{"compound": "ordered Cd0.25Zn0.75O", "space_group": "R-3m, rhombohedral", "method": "DD-r2SCANH", "computed max. energy gap near EF [eV]": 2.605, "computed HOMO-LUMO gap [eV]": 2.605, "measured": "Cd0.25Zn0.75O (alloy, P63mc): band gap = 2.46 eV (film, near-band-edge luminescence)"}